## TiReSeTe$_{3}$ in #156
r²SCAN+rVV10+SOC results
average DOS within approximately ±0.2 eV of the Fermi level: 0.493 states/eV per atom
max. abs. orbital moment on a single atom: 0.092 Bohr magnetons

## CaMgNi4 in F-43m
LAK results
average DOS within approximately ±0.2 eV of the Fermi level: 1.092 states/eV per atom

## Zn4La in I4/mmm
LDA results
average DOS within approximately ±0.2 eV of the Fermi level: 0.341 states/eV per atom

## Ti$_{2}$V$_{2}$Pt in #139
WC results
average DOS within approximately ±0.2 eV of the Fermi level: 1.010 states/eV per atom

## CuPtAl$_{2}$ in #47, on the lattice of IrPtAl2
PBEsol results
average DOS within approximately ±0.2 eV of the Fermi level: 0.323 states/eV per atom
mean Fermi speed: 7.472 10⁵ m/s
unscreened plasma energy averaged over polarisation directions: 6.660 eV
product of resistivity and electron mean free path, averaged over directions: 9.851 10⁻¹⁶ Ω m²

## Ba$_{3}$GaO in #221
WC results
average DOS within approximately ±0.2 eV of the Fermi level: 0.972 states/eV per atom

## HfPt in #51
r2SCAN results
average DOS within approximately ±0.2 eV of the Fermi level: 0.626 states/eV per atom
mean Fermi speed: 4.565 10⁵ m/s

## Ti$_{2}$GaN in #160
rSCAN results
average DOS within approximately ±0.2 eV of the Fermi level: 0.441 states/eV per atom
mean Fermi speed: 3.637 10⁵ m/s

## Cu$_{4}$Al in #12
rev-vdW-DF2 results
average DOS within approximately ±0.2 eV of the Fermi level: 0.291 states/eV per atom

## Bi$_{2}$Te$_{5}$ in #12
HSE06+D3(BJ) results
average DOS within approximately ±0.2 eV of the Fermi level: 0.056 states/eV per atom

## Sr3CuAg2As3 in R32, -3% biaxial strain in the (10-10) plane, other dimensions held
r2SCAN results
average DOS within approximately ±0.2 eV of the Fermi level: 0.133 states/eV per atom
strain energy per atom: 19.76 meV atom⁻¹
direction-averaged in-plane stress σ$_{ip}$ (positive for tension): -4.649 GPa

## V$_{4}$Ta in #166
r²SCAN+SOC results
average DOS within approximately ±0.2 eV of the Fermi level: 1.554 states/eV per atom

## Y$_{3}$Au$_{2}$Si in #123, on the lattice of Y3Au2Ga
HSE03 results
average DOS within approximately ±0.2 eV of the Fermi level: 0.513 states/eV per atom

## TiSeTe in P-3m1
HSEsol results
average DOS within approximately ±0.2 eV of the Fermi level: 0.293 states/eV per atom

## Ti$_{5}$Ru in #65
TM results
average DOS within approximately ±0.2 eV of the Fermi level: 1.204 states/eV per atom

## YbMn2Sb2 in P-3m1
PBEsol+SOC results
remark: not the ground state; 4f moments left out
average DOS within approximately ±0.2 eV of the Fermi level: 0.910 states/eV per atom
highest spin moment of any atom: 4.049 Bohr magnetons
max. abs. orbital moment on a single atom: 0.031 Bohr magnetons
observed: ordered moment 3.6 μB (trigonal CaAl2Si2-type, for Mn, neutron diffraction)